Simulation summary

compound; symmetry; method; result; measured
Cs2Rb2ZnP2; R-3m; HSEsol; "computed minimum direct band gap 1.64 eV; density ρ 3.39 g/cm^3; formation energy with respect to competing phases 0 meV/atom"; -
NbTeBr3; P-1; hybrid DFT (HSE06); computed minimum direct band gap 1.91 eV; -
Mg3Sn2P4Te; P1, triclinic; r²SCANh; "computed minimum direct band gap 2.20 eV; density ρ 3.54 g/cm^3; formation energy with respect to competing phases 49 meV/atom"; -
Li7Ca4Bi5; I-4, tetragonal; hybrid DFT (HSE06); computed minimum direct band gap 1.76 eV; -
perovskite YRuO3; -; hybrid DFT (HSE06); computed minimum direct band gap 1.83 eV; band gap = 0.07 eV (temperature dependence of resistivity)
alpha-strontium phosphate; R-3m, rhombohedral; hybrid DFT (HSE06); computed minimum direct band gap 7.61 eV; -
K2Hg3Te4; C222, orthorhombic; HSEsol; "computed minimum direct band gap 0.88 eV; density ρ 6.43 g/cm^3; formation energy with respect to competing phases 70 meV/atom"; -
BaThCl6; P4_2/m, tetragonal; hybrid DFT (HSE06); computed minimum direct band gap 6.07 eV; -
Li2MgPt3O8; R-3m, rhombohedral; hybrid DFT (HSE06); computed minimum direct band gap 3.23 eV; -
K4CaU3O12; Im-3m, cubic; hybrid DFT (HSE06); computed minimum direct band gap 4.04 eV; -
Si2H6ClF; Cm, monoclinic; r²SCAN+D4; computed minimum direct band gap 6.13 eV; -
LiReO4; Cmcm; hybrid DFT (HSE06); computed minimum direct band gap 5.48 eV; -